Simulation summary

## Bi6Sb2SeSTe10 (P1, #1)
HSE03 results
calculated band-gap energy: 0.45 eV

## marcasite-type iron diselenide (Pnnm, #58)
LDA results
calculated band-gap energy: 0.20 eV
expt.: band gap = 0.9 eV

## GaS (P-6m2), sheet, 4 layers
HSE06@PBE results
calculated band-gap energy: 2.54 eV
expt.: GaS (beta-GaS, hexagonal layered, P63/mmc): band gap = 2.44 eV (few layers, 10.3 nm, spectroscopic imaging ellipsometry)

## CuPt-ordered AlGaAs2
PBEsol results
calculated band-gap energy: 0.81 eV

## HfSSe (P3m1, #156), freestanding sheet, 1 layer
HSE06@PBE results
calculated band-gap energy: 1.54 eV

## SnSi2Ge3 (010) surface (Imm2, #44), 12.1 Å film, hydrogen-capped
PBEsol results
calculated band-gap energy: 0.55 eV

## manganese zinc sulfide MnZnS2 (P3m1, #156), (11-20) surface plane, 3.8 Å film
r²SCAN results
remark: not the ground state
calculated band-gap energy: 1.91 eV

## niobium monophosphide (100) surface (I4_1md, #109), 5.0 Å film
HSE06 results
calculated band-gap energy: 0.00 eV
expt.: bulk NbP (non-centrosymmetric tetragonal, I41md): band gap = 0 eV (metallic, no gap)